Simulation summary

DFT (r2SCAN) gives rhombohedral KTi4N5 (R-3m) an atomic volume of 11 Å3/atom. DFT (r2SCAN) gives orthorhombic Ba4In6O13 (Iba2) an atomic volume of 16 Å3/atom. As measured, it has a volume of 15.51 Å³/atom (diffraction). hybrid DFT (HSE06) gives tetragonal CuCd2InSe4 (I-42m) a computed min. direct gap of 1.04 eV. Experimentally, CuCd2InSe4 (alloy, F-43m) has a band gap of 1.05 eV. DFT (r2SCAN) predicts that tetragonal Hf2Nb2Rh (I4/mmm) has a modulus of elasticity in shear of 57 GPa and a modulus of elasticity of 154 GPa.